PdSrF$_5$ [No. 71]
functional: LDA
near-Fermi-level density of states (DOS, window half-width ≈ 0.2 eV): 0.103 states/eV per atom

Al$_3$Co$_2$W$_3$ [No. 189], +2.4% biaxial (11$\bar{2}$0) strain at constant perpendicular cell length
functional: PBEsol
near-Fermi-level density of states (DOS, window half-width ≈ 0.2 eV): 0.717 states/eV per atom
total energy per atom referenced to zero strain: 23.77 meV/atom
direction-averaged in-plane stress σ$_{ip}$ (positive for tension): 10.64 GPa

V$_2$CO [No. 194], applied [0001]–[1$\bar{1}$00] shear of +2.4%
functional: HISS
near-Fermi-level density of states (DOS, window half-width ≈ 0.2 eV): 0.286 states/eV per atom
total energy per atom referenced to zero strain: 1.436 meV/atom
τ$_{shear}$: 2.132 GPa

In$_2$GaAlN$_4$ [Amm2], -0.5% uniaxial strain along [100]
functional: revTPSS
theoretical E$_g$: 0.50 eV

LaFI$_2$ [No. 194]
functional: HSE06+D3
theoretical E$_g$: 3.76 eV

NbHf$_4$S$_8$Te$_2$ [No. 156], +2% uniaxial deformation along [11$\bar{2}$0], cell otherwise fixed
functional: SOGGA
near-Fermi-level density of states (DOS, window half-width ≈ 0.4 eV): 0.307 states/eV per atom

Pb$_2$Si$_2$CGe$_3$ [No. 35]
functional: SCAN
remark: doubtful: it includes the strain energy of another functional's geometry
E$_f$: 0.43 eV per atom

Al$_4$ScY$_3$O$_{12}$ [No. 6]
functional: PBEsol
Hill-averaged shear modulus G$_H$: 117.7 GPa
Young's modulus E in the Hill approximation: 297.0 GPa
Poisson's ratio from the Hill-averaged bulk and shear moduli: 0.261
longitudinal sound velocity v$_l$ (polycrystalline): 8.444 km/s
S-wave velocity of the polycrystalline material: 4.800 km/s

Sb$_2$AsS$_2$ [No. 12], +2.25% (001) biaxial strain
functional: r2SCAN+D3(BJ)
average volume per atom: 25.1 Å³ per atom
experiment: unstrained Sb2AsS2 (C2/m): volume 24.04 Å³/atom (diffraction)

Ti$_3$W$_2$C$_5$ [No. 166]
functional: PBEsol
near-Fermi-level density of states (DOS, window half-width ≈ 0.2 eV): 0.289 states/eV per atom

Ga$_6$AuLa [No. 123], +3% biaxial (001) strain at constant perpendicular cell length
functional: r2SCAN
remark: doubtful
total energy per atom referenced to zero strain: 18.33 meV/atom

CdAu$_3$ [No. 139]
functional: r2SCAN
average volume per atom: 18.1 Å³ per atom
experiment: CdAu3 (P4/mmm): volume 17.46 Å³/atom (diffraction)